{"formula": "Ti2CN", "sg": "I4_1/amd, tetragonal", "xc": "DFT-r2SCAN", "modulus of elasticity in shear [GPa]": 213, "Young's modulus E [GPa]": 510, "observed": "Ti2CN (alloy, Fm-3m): Young's modulus = 430 GPa (sound velocity)"}
{"formula": "CdSi4P4Cl2", "sg": "P-3m1, trigonal", "xc": "r2SCAN+rVV10", "modulus of elasticity in shear [GPa]": 24, "Young's modulus E [GPa]": 59}
{"formula": "ordered W0.5Mo0.5Pt", "sg": "Pmm2, orthorhombic", "xc": "DFT-r2SCAN", "modulus of elasticity in shear [GPa]": 155, "Young's modulus E [GPa]": 399}
{"formula": "TaCsO2Cl2", "sg": "P-62m, hexagonal", "xc": "r2SCAN+rVV10", "modulus of elasticity in shear [GPa]": 23, "Young's modulus E [GPa]": 57}
{"formula": "TiCrN2", "sg": "Imm2, orthorhombic", "xc": "DFT-PBE", "modulus of elasticity in shear [GPa]": 220, "Young's modulus E [GPa]": 532}
{"formula": "OsAl", "sg": "Pm-3m", "xc": "DFT-r2SCAN", "modulus of elasticity in shear [GPa]": 133, "Young's modulus E [GPa]": 340}
{"formula": "Ra2WMoO6", "sg": "I4/mmm", "xc": "r2SCAN+U", "modulus of elasticity in shear [GPa]": 93, "Young's modulus E [GPa]": 234}
{"formula": "IrGe", "sg": "Pnma, orthorhombic", "xc": "DFT-r2SCAN", "modulus of elasticity in shear [GPa]": 68, "Young's modulus E [GPa]": 182}